DFT results

Cr$_2$CoSe$_4$ (No. 12), biaxial ε$_∥$ = +1.5%, (001) plane
functional: HSE06
net moment: 1.00 μB/atom

V2MoS6 (P-6m2)
functional: r²SCAN+rVV10
net moment: 0.22 μB/atom

NbFeSr$_2$O$_6$ (No. 12), +2.4% uniaxial strain parallel to [010]
functional: PBEsol
remark: not the ground state
net moment: 0.49 μB/atom

perovskite-type Mn$_4$C, +3.6% strain along [001], no Poisson relaxation
functional: r2SCAN
net moment: 2.62 μB/atom

stannite InMn$_2$CuSe$_4$
functional: LDA
net moment: 0.00 μB/atom

Co$_3$Mn (No. 194)
functional: r2SCAN
net moment: 2.24 μB/atom
experiment: Co0.75Mn0.25 (alloy, Fm-3m): saturation moment per atom 0.5 μB (magnetisation)

C$_{12}$H$_{16}$Cl$_2$CuN$_4$O$_8$ (No. 2)
functional: r²SCAN+D3(BJ)
net moment: 0.02 μB/atom

CrGeAl2 (I4/mmm)
functional: PBEsol+SOC
net moment: 0.00 μB/atom

AmO2 (P42/mnm)
functional: WC
net moment: 1.67 μB/atom

CoAg3Cu4 (P2/m)
functional: PBEsol
net moment: 0.18 μB/atom

Al$_2$CoIr$_2$FeTi$_2$ (No. 115)
functional: AM05
net moment: 0.11 μB/atom

Ni$_2$MnRhSe$_8$ (No. 12), at a pressure of 4 GPa
functional: sX-LDA
remark: not the ground state; doubtful
net moment: 0.20 μB/atom

RhFeMnGe (No. 216), biaxial ε$_∥$ = -2.4%, (111) plane
functional: r2SCAN
net moment: 1.04 μB/atom

V$_3$TiSSe$_7$ (No. 6), lattice fixed to that of TiMo$_3$SSe$_7$
functional: OFR2
net moment: 0.25 μB/atom

Ni$_2$Pt$_3$Pd$_2$ (No. 107)
functional: LDA
net moment: 0.25 μB/atom

IrMo$_2$O$_6$ (No. 164), at a pressure of 7.5 GPa
functional: HSE06
remark: not the ground state
net moment: 0.43 μB/atom

VNi7 (Fm-3m), +1% biaxial strain in the (001) plane
functional: r2SCAN
remark: doubtful
net moment: 0.30 μB/atom

CoScC (No. 131), AFM, alternating (001) planes
functional: PBEsol
remark: doubtful
net moment: 0.00 μB/atom

Pd$_4$Pt$_3$Fe$_4$Mn (No. 47)
functional: HSE06
remark: not the ground state
net moment: 1.71 μB/atom

α-Sr2VO4 (I4/mmm), -1.5% biaxial strain in the (100) plane
functional: OFR2
net moment: 0.13 μB/atom

NiCoFeMn (No. 119), at a pressure of 6 GPa
functional: LDA
net moment: 0.76 μB/atom
experiment: NiCoFeMn (fcc, Fm-3m) at ambient pressure: saturation moment per atom 0.19 μB (as-cast, not at 0 K)

VAlCl$_4$I$_2$ (No. 12), lattice fixed to that of VCrCl$_4$I$_2$
functional: HSE06
net moment: 0.25 μB/atom

CoMoTa (No. 107)
functional: PBEsol
net moment: 0.46 μB/atom

CoV$_4$Nb (No. 216)
functional: HSE06
net moment: 0.48 μB/atom

CrRaS$_2$ (No. 129), AFM, alternating (100) planes
functional: r2SCAN
net moment: 0.00 μB/atom

NaInMoF6 (P312)
functional: r2SCAN
remark: doubtful: the cell isn't fully relaxed
net moment: 0.22 μB/atom

SnCuF$_6$ (No. 87)
functional: HLE17
net moment: 0.12 μB/atom

Ni$_5$Co (No. 38)
functional: PBEsol
net moment: 0.82 μB/atom

Fe3GeO4 (I-42m), at 3 GPa
functional: OFR2
remark: not the ground state
net moment: 1.50 μB/atom

W2MoVTe8 (P3m1), -0.75% biaxial strain in the (0001) plane
functional: MS0
net moment: 0.08 μB/atom

Ga$_2$MnPb$_2$O$_6$ (No. 166), at a pressure of 5 GPa
functional: PBEsol
net moment: 0.21 μB/atom

MnCsOSe (No. 129)
functional: BEEF-vdW
remark: not the ground state
net moment: 1.00 μB/atom